Simulation summary

ZrSn2SiO8 [P3m1, trigonal]; r²SCAN; hole mass (harmonic mean over directions) 3.443 m_e
2H-tungsten(IV) selenide, uniaxially strained by -3.6% along [0001], zero transverse strain; MACE-MPA-0+D3(BJ) (machine-learned potential); energy relative to the unstrained cell 8.704 meV/atom; uniaxial stress, positive in tension -4.010 GPa
orthorhombic tridymite (SiO2) [C2221]; GGA-PBE; volume 15.8 Å³ per atom; vs lab value: volume 15.08 Å³/atom (diffraction)
octalithium plumbate (Li8PbO6) [R-3, rhombohedral], +4.5% shear, axes [1-100] and [0001]; GGA-PBEsol; electron effective mass 0.67 electron masses
Cd2SSe [P-4m2, tetragonal], +1% [100] uniaxial strain; PBEsol+D3; volume 26.1 Å³ per atom
W2MoReS8 [Pm, monoclinic]; DFT-LDA; volume 17.2 Å³ per atom
dirubidium telluride (Rb2Te) [Fm-3m, cubic], at the lattice parameters of Rb2Se; GGA-PBE; lowest optical phonon at the zone centre (negative if imaginary) 87.30 cm⁻¹
Hf2ZrNb2N5 [I4mm, tetragonal], (100) biaxial strain, ε = +0.8%; GGA-PBE (remark: doubtful); energy relative to the unstrained cell 2.335 meV/atom
magnesite (magnesium carbonate) [R-3c, rhombohedral]; GW (G₀W₀@PBE); calculated band gap 8.26 eV
Ag2CuAl [P4/mmm], at 8 GPa; GGA-PBE; density of states within about 0.2 eV of the Fermi level 0.278 states/eV per atom; mean Fermi velocity 11.10 10⁵ m/s
hexagonal La2O3 [P-3m1]; HSE; calculated smallest direct gap 5.415 eV; vs lab value: La2O3 (C-form, Ia-3): optical gap 5.6 eV (film, onset of strong absorption, UV absorption edge)
Li2BiAsF12 [P-1, triclinic], (001) biaxial strain, ε = -0.8%; GGA-PBE (remark: doubtful); electron effective mass 2.02 electron masses